DFT results

Q: What does PBEsol give for a (110)-oriented surface of zinc-blende gallium antimonide (F-43m) (4.3-Å-thick slab)?
A: The ionization potential is 4.83 eV.
As measured, it has an ionisation energy of 4.76 eV (single crystal, (110) face, photoelectric threshold).

Q: What does SevenNet-l3i5+D3(BJ) (machine-learned potential) give for Sb₂STe₂ (R3m)?
A: The lowest optical phonon at the zone centre (negative if imaginary) is 47.47 cm⁻¹.

Q: What does PBE give for the Sb_W defect in WMoSe₂Te₂ (P3m1) (1/4 substitution) (remark: doubtful: it includes the strain energy of another functional's geometry)?
A: The substitution energy is 3.43 eV.

Q: What does PET-MAD-S 1.6 (machine-learned potential) give for PtAgIrAu3 (P4mm)?
A: The volume is 16.6 Å³/atom.

Task: estimate the HSE06@PBE result for a sheet of 1T-HfS2 (P-3m1) (2 layers).
Answer: calculated band gap 2.16 eV
As measured, bulk HfS2 (P-3m1) has a band gap of 1.9 eV.

Q: What does mBJ give for GeSi₅N₈ (Pm)?
A: The calculated widest gap near the Fermi level is 5.471 eV and the calculated gap between filled and empty levels is 5.471 eV.

Task: estimate the PBE result for a (0001) film of Zr (about 13 Å thick).
Answer: work function 4.41 eV

Task: estimate the PBEsol result for a (100)-oriented surface of CoNiB₂ (Pmn2₁) (5.9-Å-thick slab).
Answer: surface energy 3.17 J/m2

Q: What does PBE+D3(BJ) give for CdI2-type hafnium diselenide?
A: The calculated band gap is 0.24 eV.
Experiment gives it a band gap of 1.13 eV (CdI2 type, indirect, optical absorption).

Task: estimate the PBEsol+D3 result for a two-dimensional (2D) nanosheet of InSe (indium monoselenide) (R3m) (layer count 2).
Answer: electron affinity 4.63 eV
In the lab, InSe (layered, R3m) shows an electron affinity of 4.45 eV (few layers).

Q: What does PBE give for Heusler LuCu₂In?
A: The volume is 17.7 Å³/atom.
In experiments on it, the volume is 17.24 Å³/atom (diffraction).

Task: estimate the PBEsol result for the (001) surface of lautite (CuAsS) (Pnma) (5.4 Å film).
Answer: work function 4.71 eV

Task: estimate the PBEsol result for the Mn_Zn defect (site 2 of 2) in CdHgZn₂S₄ (P3m1) (1/8 substitution).
Answer: calculated widest gap near the Fermi level 0.642 eV and calculated gap between filled and empty levels 0.642 eV

Task: estimate the GLLB-SC result for a (010)-oriented surface of marcasite iron disulfide (5.4-Å-thick slab) (remark: doubtful).
Answer: calculated band gap 0.77 eV

Task: estimate the PBEsol result for a (10-10)-oriented surface of Mg₂SnS₃ (P-3m1) (16.4-Å-thick slab).
Answer: calculated band gap 0.75 eV

Task: estimate the r2SCAN result for Sn₂Si₄C₅Ge (P3m1).
Answer: density of states within about 0.4 eV of the Fermi level 0.115 states/eV per atom

Q: What does PBEsol give for a (110)-oriented surface of NbO (niobium monoxide) (Pm-3m) (9.9-Å-thick slab)?
A: The density of states within about 0.2 eV of the Fermi level is 0.596 states/eV per atom.

Task: estimate the r2SCAN result for Se substituting for S in galena (PbS) (Fm-3m) (1 in 16).
Answer: calculated widest gap near the Fermi level 0.671 eV and calculated gap between filled and empty levels 0.671 eV
In experiments on undoped PbS (galena, Fm-3m), the band gap is 0.4 eV.

Task: estimate the r2SCAN+D3(BJ) result for the neutral Sn_Zr defect in ZrTaSnSe₆ (P3m1) (supercell of 36 atoms) (remark: doubtful).
Answer: density of states within about 0.4 eV of the Fermi level 0.242 states/eV per atom

Q: What does PBE0 give for Mg₄SSeTe₂ (Pm)?
A: The calculated widest gap near the Fermi level is 3.094 eV and the calculated gap between filled and empty levels is 3.094 eV.

Task: estimate the PBE result for a (11-20)-oriented surface of SnP (tin monophosphide) (P-3m1) (6.2-Å-thick slab).
Answer: calculated band gap 0.00 eV

Task: estimate the HSE06 result for the (100) surface of HfTiO4 (C2/m) (12.1 Å film).
Answer: calculated smallest direct gap 4.777 eV

Task: estimate the PBE result for a (001)-oriented surface of W₂Mo₅ (C2/m) (5.2-Å-thick slab).
Answer: surface energy 3.21 J/m2

Q: What does PBEsol give for a (001)-oriented surface of InSb (indium antimonide) (Pa-3) (4.0-Å-thick slab)?
A: The calculated smallest direct gap is 1.402 eV.
Experimentally, bulk InSb (sphalerite, F-43m) has a band gap of 0.18 eV (at Γ).